DFT results

We ran PET-OMat-S (machine-learned potential) on CoIn2TiN4 in P-6m2 and found that its formation energy is -0.11 eV/atom.

When CoAl in P213 (+1.5% biaxial strain in the (111) plane) is calculated with PET-MAD-S 1.6 (machine-learned potential), the energy relative to the unstrained cell is 5.196 meV/atom and the mean in-plane stress, positive in tension is 4.641 GPa.

When ordered ZnSn0.5Ge0.5O3 in R3 is calculated with SevenNet-l3i5 (machine-learned potential), the elastic constant C44 is 71.86 GPa, the Poisson's ratio (Hill average) is 0.307, the longitudinal speed of sound in a polycrystal is 6.666 km/s, the transverse speed of sound in a polycrystal is 3.517 km/s and the elastic Debye temperature is 528.8 K.

When Pb2SnTi3O9 in P4/mmm is calculated with PBE (remark: doubtful: it includes the strain energy of another functional's geometry), the formation energy is -2.41 eV/atom.

We ran AM05 on Ti2NbTa2C5 in R3m and found that its theoretical band gap is 0.00 eV.

As measured, unstrained LuB2 (P6/mmm) has a volume of 11.26 Å³/atom (diffraction). When AlB2-type LuB2 in P6/mmm (-0.5% biaxial strain in the (0001) plane) is calculated with PET-MAD-S 1.6 (machine-learned potential), the volume is 10.9 Å³/atom.

When InBi in P4/nmm (-2.4% uniaxial strain along [001]) is calculated with PBEsol (remark: doubtful), the density of states within about 0.2 eV of the Fermi level is 0.320 states/eV per atom.

We ran r²SCAN on Bi in P4/nmm (remark: doubtful) and found that its density of states within about 0.2 eV of the Fermi level is 0.559 states/eV per atom and its mean Fermi velocity is 13.92 10⁵ m/s.

We ran PBEsol on monoclinic ZrO2 in P21/c (+1% biaxial strain in the (001) plane) (remark: doubtful) and found that its hole mass (harmonic mean over directions) is 2.566 m_e.

When Pb3ZrTi2O9 in Pmm2 (-1% biaxial strain in the (100) plane) is calculated with PET-MAD-S 1.6 (machine-learned potential), the energy relative to the unstrained cell is 1.535 meV/atom and the mean in-plane stress, positive in tension is -1.866 GPa.

When CoNi2Ge6 in I4/mmm (+1% biaxial strain in the (001) plane, other dimensions held) is calculated with PBE, the mean distance to the nearest neighbour is 2.484 Å, the shortest distance from Ni to its first shell of neighbours is 2.492 Å and the longest distance from Ni to its first shell of neighbours is 2.517 Å.

We ran PBE on MgLa2WO6 in R-3 (+2.4% biaxial strain in the (11-20) plane) and found that its volume is 13.0 Å³/atom.

We ran PBEsol on Cs6FeZnCl10 in I-42m and found that its largest spin moment on one atom is 3.360 μB.

Experimentally, unstrained ZnO (wurtzite, P63mc) has a hole mass of 0.59 m_e. When body-centered tetragonal ZnO (+3% biaxial strain in the (001) plane) is calculated with PBEsol, the hole mass (harmonic mean over directions) is 0.333 m_e, the energy relative to the unstrained cell is 9.295 meV/atom and the mean in-plane stress, positive in tension is 4.311 GPa.

We ran LDA on ordered Ga0.75Al0.25P0.75As0.25 in Cm (+3% biaxial strain in the (001) plane) and found that its mean electron effective mass is 0.22 m_e.

We ran PBE on Ti3NbN4 in Pm-3m and found that its density of states within about 0.2 eV of the Fermi level is 0.425 states/eV per atom.